First-principles data

## Ba7Sr8CaO16 [R-3m]
r2SCAN0 results
mean atomic volume: 18.5 A^3/atom

## LiBa16Ag7Sc8O32 [I4/mmm]
DFT (r2SCAN) results
mean atomic volume: 17.8 A^3/atom

## BaGaAlSe4 [P4/nbm]
r2SCAN+rVV10 results
mean atomic volume: 28.3 A^3/atom

## Al9As8N [P1]
DFT (r2SCAN) results
mean atomic volume: 21.0 A^3/atom

## K2Cr4O13 [Pc]
r2SCAN+U results
mean atomic volume: 15.9 A^3/atom
measured: volume = 16.19 Å³/atom (diffraction)

## BaTe3 [P-421m]
DFT (r2SCAN) results
mean atomic volume: 36.2 A^3/atom

## Ba4Cu [C2/m]
optB86b-vdW results
mean atomic volume: 47.1 A^3/atom

## ZrNbO4 [C2/m]
DFT (r2SCAN) results
mean atomic volume: 14.0 A^3/atom

## Bi5Ru2O12 [C2/m]
r2SCAN+rVV10 results
mean atomic volume: 14.2 A^3/atom

## PbS [Cmcm]
vdW-DF3-opt2 results
mean atomic volume: 25.9 A^3/atom
measured: PbS (Fm-3m): volume = 26.06 Å³/atom (250 K, diffraction)

## W3Mn20C6 [R-3m]
DFT (r2SCAN) results
mean atomic volume: 10.8 A^3/atom

## Bi7RhSb24S48 [Cm]
r2SCAN+rVV10 results
mean atomic volume: 24.8 A^3/atom

## LaRh6AlGe3 [P-6m2]
DFT (r2SCAN) results
mean atomic volume: 15.7 A^3/atom

## Li2MnO2 [P-3m1]
r2SCAN+U results
mean atomic volume: 9.2 A^3/atom
measured: volume = 9.38 Å³/atom (diffraction)

## ScRuP [Pnma]
DFT (r2SCAN) results
mean atomic volume: 15.0 A^3/atom

## Ti2SnO6 [Pbcn], no spin
DFT (r2SCAN) results
mean atomic volume: 10.7 A^3/atom